DFT results

## PbSnO3 [Amm2], +1.5% biaxial strain in the (010) plane
HSE results
calculated E<sub>gap</sub>: 2.12 eV
measured: unstrained PbSnO3 (Fd-3m): band gap 2.8 eV (powder, UV-vis diffuse reflectance)

## AgAlTe<sub>2</sub> [R-3m]
GGA-PBE results
remark: without LO-TO splitting
ω<sub>max</sub>(Γ): 260 cm⁻¹

## ClIInNa [P4/mmm]
GGA-PBE results
atomic volume: 36.0 Å3/atom

## eta-Cu<sub>2</sub>In [P6<sub>3</sub>/mmc]
r²SCAN results
E<sub>form</sub>: 0.06 eV atom⁻¹
measured: formation enthalpy -24 kJ/mol (η)

## La2TiRuO6 [P4/mmm]
RPBE results
remark: doubtful: it includes the strain energy of another functional's geometry
E<sub>form</sub>: -2.58 eV atom⁻¹

## calcite-type CFeO<sub>3</sub>, +2% biaxial strain in the (11-20) plane, other dimensions held
SevenNet-0 (machine-learned potential) results
E(ε) − E(0): 5.670 meV/atom
average in-plane stress (tensile positive): 4.225 GPa

## S<sub>7</sub>SeSn<sub>3</sub>Ti, isolated sheet
GGA-PBE results
average in-plane Young's modulus Y<sub>2D</sub>: 57.33 N/m

## Ga4Al3P7 [R3m], +2% biaxial strain in the (0001) plane
GGA-PBE results
relative change in the (0001) interplanar spacing: -0.896 %